monoclinic bismuth manganite (space group C2/c, No. 15) was studied in MS2, where its net moment equals 0.80 μB per atom. Experiment gives BiMnO3 (C2/c) a saturation moment per atom of 0.72 μB (monoclinic distorted perovskite, ceramic, 5 K, magnetometry).